Calculated properties

Formula & Symmetry & Method & Result & observed \\
\hline
NdScO3 & Pnma & revPBE+D3 & cell volume per atom 13.0 Å³ per atom & volume = 12.91 Å³/atom (diffraction) \\
Zr$_{3}$Al & #221 & rVV10 & C33 148 GPa; C44 76.0 GPa; C66 76.0 GPa & - \\